First-principles data

Task: estimate the DFT-r2SCAN result for GaZr3N5 (space group C2/m, No. 12).
Answer: calculated E_gap 0.46 eV

Q: What does r2SCAN+U give for NiMoO3 (space group R3c)?
A: The calculated E_gap is 0.67 eV.

Q: What does DFT-HSE06 give for CaCl2 (space group Pbca)?
A: The calculated E_gap is 7.10 eV.
In experiments on CaCl2 (Pnnm), the band gap is 10.5 eV (single crystal, XPS and quantum yield).

Q: What does DFT-r2SCAN give for Lu2MoO5 (space group P4/m, No. 83)?
A: The calculated E_gap is 0.53 eV.

Q: What does GW (G0W0 from r2SCAN) give for K3TmSb2 (space group Ibam, No. 72) (start: r²SCAN) (remark: 4f levels left out)?
A: The calculated E_gap is 2.15 eV.

Task: estimate the HSEsol result for NaBaAs (space group P63/mmc, No. 194).
Answer: calculated E_gap 1.05 eV

Q: What does DFT-r2SCAN give for NaTaWN4 (space group C2221, No. 20)?
A: The calculated E_gap is 2.02 eV.

Q: What does DFT-r2SCAN give for SnGe2Si (space group P-3)?
A: The calculated E_gap is 0.00 eV.

Task: estimate the DFT-r2SCAN result for GdSc3O6 (space group Pc, No. 7).
Answer: calculated E_gap 4.15 eV

Task: estimate the DFT-r2SCAN result for lithium nitrate (LiNO3) (space group P4332, No. 212).
Answer: calculated E_gap 4.40 eV

Q: What does DFT-r2SCAN give for FeGa2Al (space group P-421m, No. 113)?
A: The calculated E_gap is 0.58 eV.

Task: estimate the DFT-HSE06 result for wolframite-type scandium tantalate (space group P2/c, No. 13).
Answer: calculated E_gap 5.83 eV

Q: What does r2SCAN+rVV10 give for LaTa2NbN6 (space group P21/c, No. 14)?
A: The calculated E_gap is 1.65 eV.

Task: estimate the DFT-HSE06 result for Cs2TlIn2 (space group I4/mmm).
Answer: calculated E_gap 0.36 eV

Task: estimate the revTPSS result for WFe2CoP2 (space group Pmn21, No. 31).
Answer: calculated E_gap 0.00 eV

Q: What does r2SCAN+rVV10 give for Cu5AlO3S (space group P4mm, No. 99)?
A: The calculated E_gap is 0.00 eV.

Q: What does DFT-HSE06 give for Be3As2 (space group Ia-3)?
A: The calculated E_gap is 1.26 eV.

Task: estimate the DFT-r2SCAN result for K2Cd4MnO4(ClO4)(OH)8 (space group P1).
Answer: calculated E_gap 0.69 eV

Q: What does DFT-r2SCAN give for NaOsO3 (space group R-3, No. 148)?
A: The calculated E_gap is 1.03 eV.
Experimentally, NaOsO3 (Pnma) has a band gap of 0.1 eV (extrapolated to 0 K, by optical conductivity).

Task: estimate the GW (G0W0 from HSE06) result for As7TeO20 (space group C2, No. 5) (start: HSE06).
Answer: calculated E_gap 2.23 eV

Task: estimate the DFT-r2SCAN result for Ta2W3Mo2 (space group R-3m, No. 166).
Answer: calculated E_gap 0.00 eV

Q: What does DFT-HSE06 give for NaBaHgSb (space group P4/nmm, No. 129)?
A: The calculated E_gap is 1.21 eV.

Q: What does DD-r2SCANH with spin-orbit coupling give for Ge3N4 (space group Cmmm)?
A: The calculated E_gap is 1.58 eV.

Q: What does DFT-HSE06 give for AgScS2 (space group P3m1)?
A: The calculated E_gap is 2.57 eV.